DFT results

formula  space group  theory  enthalpy of formation [eV atom⁻¹]  measured
BaRu2O6  Fm-3m  r2SCAN+rVV10  -1.53  -
Cs₂CaScBr₆  R3m  r2SCAN+rVV10  -2.09  -
K₂CuF₅  P4/mmm  DFT (r2SCAN)  -2.45  -
NaAu5  P6/mmm  DFT (r2SCAN)  -0.21  -
Ba₂PdO₂Cl₂  I4/mmm  HSEsol  -2.20  -
VOs2Be  Fm-3m  DFT (r2SCAN)  -0.31  -
LaAuO₂(SeO₄)  C2/m  r2SCAN+rVV10  -1.47  -
MnNiAs  P-62m  DFT-PBE  -0.24  -
MnNiP  P-62m  DFT-PBE  -0.55  -
chalcopyrite CdGeAs2  I-42d  r2SCAN+rVV10  -0.13  formation enthalpy -64.8 kJ/mol
Mn2BeAs2  P42/nmc  r2SCAN+rVV10  -0.28  -
Na₃AlTi₂O₆  C2/m  DFT (r2SCAN)  -2.70  -
marcasite-type RuP2  Pnnm  DFT (r2SCAN)  -0.69  -
Magnéli phase V₆O₁₁  -  r2SCANh  -2.75  formation enthalpy -4099 kJ/mol (powder, 298.15 K, combustion calorimetry)
Ta₃SeI₇  P3m1  r2SCAN+D3  -0.61  -
LuCu3BeS4  Pc  hybrid DFT (HSE06)  -0.97  -